BaAl2S2Se2 (Cccm) / DFT (PBEsol) / static permittivity 8.6
hexagonal HfK₂H₆ (P-62m, no. 189), (0001)-plane biaxial strain: +1.5% / TM / volume 12.4 Å³/atom
trigonal Zn₂CaN₂ (P-3m1, no. 164) / DFT (PBEsol) / volume 12.1 Å³/atom
BaSrTe2 (P4/mmm), at 3 GPa / DFT (PBEsol) / lowest optical phonon at the zone centre (negative if imaginary) 39.53 cm⁻¹
wurtzite gallium monophosphide / r2SCAN meta-GGA / theoretical band gap 1.74 eV; vs experiment: GaP (P63mc): band gap 2.19 eV (nanostructure, film, 10 K, photoluminescence excitation)
tetragonal NiTiZr₂ (P4/mmm, no. 123) / PET-OMAD-S (machine-learned potential) / volume 17.6 Å³/atom
tetragonal GaScNa₂S₄ (I-4, no. 82) / r2SCAN meta-GGA (remark: doubtful) / hole mass (harmonic mean over directions) 3.020 m_e
tetragonal CrSr₂O₂Cl₂ (I4/mmm, no. 139), at the lattice parameters of Sr₂CoO₂Cl₂ / PBEsol+SOC / largest spin moment on one atom 3.442 μB / largest orbital moment on one atom, in size 0.039 μB
hexagonal AgZr₆P₂ (P-62m, no. 189) / DFT (PBEsol) (remark: without LO-TO splitting) / top optical phonon 307 cm-1
Ga4TeSeS2 (Cm) / r2SCAN+D3(BJ) / shortest distance from Te to its first shell of neighbours 2.605 Å / longest distance from Te to its first shell of neighbours 2.619 Å
tetragonal Ga₂CuRh₄Cr (P4/mmm, no. 123), P = 10 GPa / r2SCAN+rVV10 / theoretical band gap 0.00 eV
monoclinic Pb₂YSbO₆ (C2/m, no. 12), strained +4.5% in shear between [001] and [010] / DFT (PBEsol) / energy relative to the unstrained cell 5.842 meV/atom / shear stress 2.954 GPa